DFT results

PET-OMAD-S (machine-learned potential) run on WMoN2 (space group Imm2), +2% uniaxial strain along [100], other dimensions held finished: strain energy per atom = 6.038 meV/atom, uniaxial tensile stress (negative in compression) = 9.472 GPa
WC run on 211 MAX phase Ti2AlC finished: DOS within ~0.2 eV of EF = 0.357 states/eV per atom
r²SCAN run on rock-salt HfN finished: average volume per atom = 11.6 Å^3/atom [expt.: volume = 11.53 Å³/atom (diffraction)]
PBE run on SiGe2 (space group Pnnm) finished: average volume per atom = 18.7 Å^3/atom
PBEsol run on rock-salt ScP (space group Fm-3m) finished: DOS within ~0.2 eV of EF = 0.131 states/eV per atom, VRH shear modulus G = 67.13 GPa, E_VRH = 166.1 GPa, elastic stiffness coefficient c11 = 242.5 GPa, elastic stiffness coefficient c12 = 36.47 GPa, elastic stiffness coefficient c44 = 50.07 GPa
r²SCAN run on GeSb2S4 (space group R3m, no. 160) finished: computed Eg = 0.25 eV
HSE06@PBE run on SnGeS2 (space group Pmn21) finished: computed Eg = 1.25 eV
PET-MAD-S 1.6 (machine-learned potential) run on SnSi9 (space group I-4m2, no. 119), +1% uniaxial strain along [001], other dimensions held finished: frequency of the lowest Γ-point optical mode (negative values denote imaginary frequencies) = 79.40 cm^-1